With rVV10, we obtain for C14H30Cl2N4O8 [P1] (at p = 2 GPa) a lowest optical-branch frequency at the BZ center (negative for an imaginary mode) of 39.13 cm-1.
Calculations on niobium molybdenum telluride (Nb2MoTe6) [C2/m] (-0.5% isotropic strain within the (100) plane) with r2SCAN+D3(BJ) yield a volume per atom of 26 Å3/atom.
With rev-vdW-DF2, we obtain for ScSiS3 [R-3] a computed Eg of 1.2 eV.
Calculations on beta-acetonitrile (C2H3N) (at p = 6 GPa) with SevenNet-0+D3(BJ) (machine-learned potential) yield a volume per atom of 7 Å3/atom. In the lab, C2H3N (Cmc21) at ambient pressure shows a volume of 10.74 Å³/atom (206 K, diffraction).
Calculations on BaZn2Si2O7 [Cmcm] with r2SCAN yield a threshold energy for strong absorption (10 per micrometer) of 5.793 eV, a R(589 nm) of 6.930 %, a 589 nm refractive index of 1.715, an imaginary part of the refractive index at 589 nm of 0.000, a 193 nm refractive index of 1.935 and an imaginary part of the refractive index at 193 nm of 0.249.
Calculations on zinc nitride (Zn3N2) [I4/mmm] with MACE-MPA-0 (machine-learned potential) yield a compression modulus of 134 GPa.
Calculations on magnesium zinc mercury arsenide (Mg4ZnHgAs4) [P3m1] (ε_[0001] = -4.5%, uniaxial) with WC (remark: doubtful: the gap is so narrow that the bands may be crossed or inverted) yield a computed Eg of 0.1 eV.
With r2SCAN+D3(BJ), we obtain for Bi2SbGaS6 [R3m] (remark: doubtful) an electron effective mass m* of 0.33 m_e.
Calculations on Ga4As3Bi [P-43m] ([001]–[110] shear strain: +1.5%) with r2SCAN (remark: doubtful: the k-mesh, or the interpolation on it, may be too coarse) yield a strain energy Es of 0.615 meV atom⁻¹ and a shearing stress of 0.630 GPa.
With PBEsol, we obtain for cadmium zinc oxide (CdZn3O4) [P-4m2] ((001)-plane biaxial strain: -2.25%, cell clamped out of plane) a strain energy Es of 12.23 meV atom⁻¹ and an average in-plane stress (tensile positive) of -6.797 GPa.
With HSE06, we obtain for Ti3HfCN3 [P4/mmm] an elastic tensor component C33 of 548.7 GPa, an elastic tensor component C44 of 187.9 GPa, a polycrystalline Poisson's ratio ν (Hill average) of 0.219, a polycrystalline longitudinal sound velocity of 8.511 km s⁻¹, a transverse elastic wave velocity in the polycrystal of 5.106 km s⁻¹ and a Debye characteristic temperature from elastic data of 776.8 K.
With SevenNet-l3i5 (machine-learned potential), we obtain for YAlCO [R-3m] (remark: without LO-TO splitting) a highest Γ-point phonon frequency of 695 cm-1.